First-principles data

C15 SmRh2 by r²SCAN → unit-cell edge length a 7.557 angstrom [measured: a = 7.505 Å (diffraction)]
A15 V3Ga by MS2 → unit-cell edge length a 4.772 angstrom [measured: a = 4.816 Å (A15)]
LiNO3 (R-3c) by r2SCAN+D4 → unit-cell edge length a 4.658 angstrom, c lattice constant 14.865 angstrom [measured: a = 4.692, c = 15.206 Å (calcite type (NaNO3 structure), hexagonal cell, 293 K)]
beta-K3AlF6 by r2SCAN0 → unit-cell edge length a 13.210 angstrom, c lattice constant 8.532 angstrom
B1 LuN by HSE06 → unit-cell edge length a 4.771 angstrom [measured: a = 4.76 Å (NaCl type)]
tetragonal HfAu (P4/nmm, tetragonal) by r2SCAN+rVV10 → unit-cell edge length a 3.475 angstrom, c lattice constant 6.303 angstrom [measured: a = 3.46 Å (TiCu type (B11))]
orthorhombic MoPt (Pmma, orthorhombic) by HSE06+D3 → unit-cell edge length a 4.397 angstrom, b-axis length 2.678 angstrom, c lattice constant 4.879 angstrom [measured: a = 4.475, b = 2.729, c = 4.914 Å (on the paper's own axes)]
HgF (I4/mmm) by r2SCANh → unit-cell edge length a 3.668 angstrom, c lattice constant 10.957 angstrom [measured: a = 3.66, c = 10.9 Å (calomel type (D3_1))]
fcc Cu by LDA → unit-cell edge length a 3.518 angstrom [measured: a = 3.61 Å (fcc, 298 K)]
cubic EuRu4Sb12 (Im-3, cubic) by B3LYP → unit-cell edge length a 9.458 angstrom [measured: a = 9.282 Å (filled skutterudite)]
rock-salt ThS by PBE0 → unit-cell edge length a 5.688 angstrom [measured: a = 5.683 Å (NaCl type, single crystal, X-ray diffraction)]
tetragonal Re2Al (I4/mmm, tetragonal) by r2SCAN0 → unit-cell edge length a 2.977 angstrom, c lattice constant 9.446 angstrom [measured: a = 2.98, c = 9.58 Å (powder)]
Fe3P (I-4) by PBE0 → unit-cell edge length a 9.202 angstrom, c lattice constant 4.767 angstrom [measured: a = 9.108 Å (tetragonal)]
WB4 (P63/mmc) by vdW-DF2 → unit-cell edge length a 2.998 angstrom, c lattice constant 11.082 angstrom
rock-salt EuS by rev-vdW-DF2 → unit-cell edge length a 5.794 angstrom [measured: a = 5.968 Å]
NH4Cl phase III by r2SCAN0 → unit-cell edge length a 3.830 angstrom
hexagonal Cs2W3O9(TeO3) (P63, hexagonal) by vdW-DF2 → unit-cell edge length a 7.505 angstrom, c lattice constant 12.847 angstrom [measured: a = 7.328, c = 12.408 Å (296 K, diffraction)]
cubic Pt (Fm-3m, cubic) by SCAN → unit-cell edge length a 3.913 angstrom [measured: a = 3.924 Å (fcc)]
alpha-Ti by PBE+D3 → unit-cell edge length a 2.887 angstrom, c lattice constant 4.572 angstrom [measured: a = 2.953 Å (X-ray diffraction)]
monoclinic KInSe2 (C2/c, monoclinic) by r2SCANh → unit-cell edge length a 11.523 angstrom, b-axis length 11.524 angstrom, c lattice constant 15.662 angstrom, unit-cell angle β 99.72 deg
SmAlO3 (Pnma) by vdW-DF-cx → unit-cell edge length a 5.296 angstrom, b-axis length 7.473 angstrom, c lattice constant 5.284 angstrom [measured: a = 5.29, b = 7.474, c = 5.291 Å (diffraction, on the paper's own axes)]
NiCr2O4 (Fd-3m) by optB86b-vdW → unit-cell edge length a 8.256 angstrom [measured: a = 8.299 Å (spinel, powder, XRD)]
orthorhombic Ba2BiInSe5 (Cmc21, orthorhombic) by rVV10 → unit-cell edge length a 4.391 angstrom, b-axis length 19.351 angstrom, c lattice constant 13.362 angstrom [measured: a = 4.328, b = 19.117, c = 13.181 Å (293 K, diffraction, on the paper's own axes)]
α-P4S3 (Pnma) by LAK → unit-cell edge length a 10.763 angstrom, b-axis length 9.819 angstrom, c lattice constant 14.052 angstrom [measured: a = 10.456, b = 9.548, c = 13.625 Å (diffraction, on the paper's own axes)]
Cs2HfF6 (P-3m1) by BEEF-vdW → unit-cell edge length a 6.593 angstrom, c lattice constant 5.231 angstrom [measured: a = 6.39, c = 5 Å (diffraction)]
B1 YSb by BLYP → unit-cell edge length a 6.309 angstrom [measured: a = 6.165 Å (diffraction)]
bcc Cs by r2SCAN+rVV10 → unit-cell edge length a 6.164 angstrom [measured: a = 6.141 Å (bcc)]
Ba6BiB3S12 (P21/c) by RPBE (remark: it relaxed far from the starting structure) → unit-cell edge length a 13.361 angstrom, b-axis length 21.610 angstrom, c lattice constant 8.811 angstrom, unit-cell angle β 102.69 deg
perovskite RbMnF3 (Pm-3m) by PBE+U → unit-cell edge length a 4.326 angstrom [measured: a = 4.25 Å (cubic, X-ray diffraction)]
cubic CoPt3 (Pm-3m, cubic) by RPBE → unit-cell edge length a 3.912 angstrom [measured: a = 3.84 Å (L1_2)]
trigonal Mn4Nb2O9 (P-3c1, trigonal) by BLYP → unit-cell edge length a 5.347 angstrom, c lattice constant 14.648 angstrom [measured: a = 5.324, c = 14.322 Å (powder, 295 K, X-ray diffraction)]
monoclinic RbBa2P5O15 (Pc, monoclinic) by HSE06 → unit-cell edge length a 8.763 angstrom, b-axis length 7.391 angstrom, c lattice constant 14.050 angstrom, unit-cell angle β 128.54 deg